compound  space group  theory  volume [Å³ per atom]  experiment
V2C  P-3m1  SevenNet-0 (machine-learned potential)  11  V2C (Pbcn): volume = 10.99 Å³/atom (diffraction)